CHGNet 0.3.0 (machine-learned potential) run on chalcopyrite copper indium sulfide, under uniaxial strain of -0.75% in the [110] direction finished: volume = 21.7 Å³ per atom; vs observed: unstrained CuInS2 (I-42d): volume 21.22 Å³/atom (diffraction)
PBEsol run on perovskite cesium cadmium fluoride, under uniaxial strain of +1% in the [110] direction finished: computed band gap = 3.17 eV
PBEsol run on Ni2AuAlSb2 in R3m, ε_biax = -3.6% in the (0001) plane, all other strains zero finished: mean distance to the nearest neighbour = 2.480 Å, shortest distance from Sb to its first shell of neighbours = 2.433 Å, longest distance from Sb to its first shell of neighbours = 2.943 Å
PBE+D4 run on AlPN2, nanosheet, both in-plane lattice constants changed by +0.8% finished: electron effective mass = 0.30 electron masses
LDA run on ZnBi2PbO6 in R3 finished: electron effective mass = 2.56 electron masses
HSE06 run on InAlN2 in P3m1 finished: computed band gap = 2.10 eV; vs observed: Al0.5In0.5N (alloy, wurtzite, P63mc): optical gap 2.56 eV (film, sputtered on sapphire, degenerate n-type 10^20-10^21 cm-3, Burstein-Moss shifted)
MACE-MPA-0 (machine-learned potential) run on TiTaCSi in R3m finished: shear modulus (Hill average) = 60.47 GPa, Young's modulus (Hill average) = 161.7 GPa, elastic constant C11 = 291.1 GPa, elastic constant C12 = 137.0 GPa, elastic constant C13 = 121.0 GPa, elastic constant C33 = 190.9 GPa
PBEsol run on Cr2AlNbSe6 in R3, +1.5% equibiaxial strain in (0001) finished: lattice constant a = 6.451 Å, lattice constant c = 16.54 Å, density = 5.829 g/cm³, mean distance to the nearest neighbour = 2.507 Å, shortest distance from Se to its first shell of neighbours = 2.488 Å, longest distance from Se to its first shell of neighbours = 2.645 Å
PBEsol run on NbCoCu in Imma, -1.2% uniaxial strain along [001] finished: density of states within about 0.2 eV of the Fermi level = 1.284 states/eV per atom, spin polarisation near the Fermi level = 4.97 %, largest spin moment on one atom = 0.216 μB, energy relative to the unstrained cell = 1.055 meV/atom, uniaxial stress, positive in tension = -2.213 GPa
revPBE run on layered perovskite Sr2RuO4 in I4/mmm (remark: doubtful: it includes the strain energy of another functional's geometry) finished: formation energy = -1.93 eV per atom
PBE run on Co7GeSi in P3m1, at 6 GPa finished: change in volume = -2.779 %
PBEsol run on ZrTiN2 in P-6m2, -1.5% biaxial strain in the (0001) plane finished: lattice constant a = 3.002 Å, lattice constant c = 5.295 Å, density = 6.713 g/cm³, mean distance to the nearest neighbour = 2.159 Å, shortest distance from N to its first shell of neighbours = 2.137 Å, longest distance from N to its first shell of neighbours = 2.227 Å